Computed values

* Ge4Si3 [Cm], neutral Ge vacancy (site 6 of 8), 42-atom cell, Ge-rich: PET-MAD-S 1.6 (machine-learned potential) formation energy 2.71 eV
* (010) AgLiTa$_2$Te$_6$ surface [C2/m], 7.3 Å film: PBEsol surface energy 0.66 J/m2
* Hf2GaSb3 [P-4m2]: PBEsol density of states within about 0.4 eV of the Fermi level 0.373 states/eV per atom
* C$_3$Nb$_2$Zr [Immm]: PBE formation energy -0.73 eV/atom
* (001) rutile-type O$_2$W surface, 5.3 Å film: PBE work function 3.64 eV [expt.: O2W (P21/c): work function = 4.95 eV]
* HgS [P6$_3$mc], neutral Hg vacancy (VHg) (site 3 of 3), 36-atom cell, S-rich: r2SCAN+D3(BJ)-ATM (remark: doubtful: it includes the strain energy of another functional's geometry) formation energy 2.41 eV
* ordered Hf$_{0.5}$Ti$_{0.5}$C [R$\bar{3}$m], neutral C vacancy (VC), 28-atom cell, from the pure elements: PBEsol (remark: doubtful: it includes the strain energy of another functional's geometry) formation energy 0.99 eV
* AsFMo [R3m]: HSE03 computed band gap 1.65 eV
* ordered In$_{0.25}$Ga$_{0.75}$S [P3m1], neutral Ga vacancy (VGa) (site 2 of 3), 32-atom cell, from the pure elements: PBE+D3(BJ) formation energy 3.46 eV
* W3Mo2 [C2/m], (110) surface, 8.4 Å film: PBE+rVV10L density of states within about 0.2 eV of the Fermi level 0.744 states/eV per atom
* (110) anatase-type O$_2$Zr surface, 7.1 Å film: PBEsol surface energy 1.68 J/m2 [expt.: O2Zr (monoclinic, P21/c): mean surface energy = 2.9 J/m² (surface enthalpy, hydrated surface, averaged over facets, calorimetry on nanoparticles)]
* Au3Cu5Sn8 [P2/m]: PBEsol formation energy -0.13 eV/atom
* HfN$_3$NbZr [Imm2]: LDA (remark: doubtful: it includes the strain energy of another functional's geometry) formation energy -2.16 eV/atom
* Ni$_3$Pt, (111)-cut slab, about 8 Å thick, with Fe for the outermost Pt: PBEsol magnetic moment 0.93 μB/atom
* ZnTe [I-4m2], neutral Zn-on-Te antisite, under -1% of biaxial strain in the (001) plane, 32-atom cell: PBE0 computed widest gap near the Fermi level 2.252 eV, computed gap between filled and empty levels 2.252 eV [expt.: undoped ZnTe (F-43m): band gap = 2.39 eV (2 K)]
* GaAl2As3 [I-4m2], (100) surface, 4.0 Å film: r2SCAN+D3(BJ) electron affinity 3.67 eV